[DFT-HSE06] SrBi4Ti4O15 in Cmc21: theoretical smallest direct gap = 4.15 eV, theoretical SOC-corrected band gap = 3.69 eV
[DFT-HSE06] ZrDy2S5 in Pnma, orthorhombic (remark: 4f levels left out): theoretical smallest direct gap = 2.01 eV
[DFT-HSE06] FeAg2GeSe4 in Pmn2_1, orthorhombic: theoretical smallest direct gap = 1.31 eV
[DFT-HSE06] IrSc6O12 in R-3, rhombohedral: theoretical smallest direct gap = 2.13 eV, theoretical SOC-corrected band gap = 1.94 eV
[DFT-HSE06] BaP2 in P2_1/c, monoclinic: theoretical smallest direct gap = 1.12 eV
[r2SCAN+rVV10] CsIn5S8 in C2/m: theoretical smallest direct gap = 2.03 eV
[DFT-HSE06] AlCdCuTe3 in Cm, monoclinic: theoretical smallest direct gap = 1.46 eV, theoretical SOC-corrected band gap = 1.31 eV
[DFT-HSE06] GaZn2CuSe4 in I-4, tetragonal: theoretical smallest direct gap = 1.64 eV, theoretical SOC-corrected band gap = 1.54 eV, calculated density = 5.31 g/cm3, decomposition energy (negative if stable) = 6 meV/atom
[DFT-HSE06] In2Mo3O12 in Pbcn: theoretical smallest direct gap = 5.66 eV, theoretical SOC-corrected band gap = 5.62 eV, calculated density = 3.68 g/cm3, decomposition energy (negative if stable) = -87 meV/atom
[r2SCANh] GaSb3O6 in Cc, monoclinic: theoretical smallest direct gap = 4.28 eV, theoretical SOC-corrected band gap = 4.21 eV, calculated density = 5.34 g/cm3, decomposition energy (negative if stable) = 114 meV/atom
[DFT-HSE06] ZnK2Te2 in Ibam, orthorhombic: theoretical smallest direct gap = 2.95 eV, calculated density = 3.65 g/cm3, decomposition energy (negative if stable) = -44 meV/atom; vs measured: band gap 3.0 eV (powder, optical)
[DFT-HSE06] chalcopyrite MgSiAs2 in I-42d, tetragonal: theoretical smallest direct gap = 1.81 eV; vs measured: optical gap 1.83 eV (at an unstated temperature)
[DFT-HSE06] Ca3TeO6 in P21/c: theoretical smallest direct gap = 5.82 eV, calculated density = 4.40 g/cm3, decomposition energy (negative if stable) = 16 meV/atom
[DFT-HSE06] ordered Mg0.25Zn0.75O in Pm-3m, cubic: theoretical smallest direct gap = 4.35 eV; vs measured: Mg0.25Zn0.75O (alloy, P63mc): band gap 3.83 eV (film, optical absorption)
[DFT-HSE06] BiAlB2O6 in R-3, rhombohedral: theoretical smallest direct gap = 5.80 eV, theoretical SOC-corrected band gap = 4.46 eV
[DFT-HSE06] Bi2Si3O9 in P6_3/m, hexagonal: theoretical smallest direct gap = 5.27 eV, calculated density = 5.45 g/cm3, decomposition energy (negative if stable) = 6 meV/atom
[r2SCANh] KSbO3 in R-3, rhombohedral: theoretical smallest direct gap = 4.78 eV, theoretical SOC-corrected band gap = 4.57 eV, calculated density = 4.55 g/cm3, decomposition energy (negative if stable) = 9 meV/atom
[DFT-HSE06] BeCd4Te5 in I-4, tetragonal: theoretical smallest direct gap = 1.91 eV
[DFT-HSE06] GaZnAsS in R3m, rhombohedral: theoretical smallest direct gap = 1.92 eV, theoretical SOC-corrected band gap = 1.81 eV
[DFT-HSE06] AgP2 in P2_1/c, monoclinic: theoretical smallest direct gap = 1.34 eV, calculated density = 4.94 g/cm3, decomposition energy (negative if stable) = 0 meV/atom; vs measured: density 5.01 g/cm³
[DFT-HSE06] Y3InO6 in R-3: theoretical smallest direct gap = 5.37 eV; vs measured: Y1.5In0.5O3 (alloy, Ia-3): band gap 4.7 eV (film, UV-vis transmission)
[DFT-HSE06] Tb2Te3 in Fddd (remark: 4f levels left out): theoretical smallest direct gap = 1.19 eV, theoretical SOC-corrected band gap = 0.87 eV
[DFT-HSE06] chalcopyrite-type SnZnP2: theoretical smallest direct gap = 1.69 eV, calculated density = 4.48 g/cm3, decomposition energy (negative if stable) = -18 meV/atom; vs measured: band gap 1.45 eV (chalcopyrite), density 4.53 g/cm³ (chalcopyrite, from lattice constants)
[DFT-HSE06] scheelite-type HfGeO4: theoretical smallest direct gap = 6.40 eV, calculated density = 8.46 g/cm3, decomposition energy (negative if stable) = -17 meV/atom
[DFT-HSE06] In2BaO4 in P6_3, hexagonal: theoretical smallest direct gap = 3.04 eV; vs measured: In2BaO4 (monoclinic, P21/c): band gap 2.8 eV (powder, diffuse reflectance)
[DFT-HSE06] V2Lu2O7 in C2/m, monoclinic: theoretical smallest direct gap = 1.38 eV, theoretical SOC-corrected band gap = 1.17 eV
[DFT-HSE06] MoSr3N4 in Pbca, orthorhombic: theoretical smallest direct gap = 3.28 eV, calculated density = 4.68 g/cm3, decomposition energy (negative if stable) = -62 meV/atom
[DFT-HSE06] Mg2Cs2Te3 in C2/m, monoclinic: theoretical smallest direct gap = 2.59 eV, theoretical SOC-corrected band gap = 2.44 eV
[DFT-HSE06] GaScO3 in Pna2_1, orthorhombic: theoretical smallest direct gap = 5.41 eV
[DFT-HSE06] GaMgAgTe3 in Cm, monoclinic: theoretical smallest direct gap = 1.09 eV
[DFT-HSE06] gugiaite (BeCa2Si2O7): theoretical smallest direct gap = 7.16 eV
[r2SCAN+U] AlMnSmO5 in Pbam, orthorhombic (remark: 4f levels left out): theoretical smallest direct gap = 2.50 eV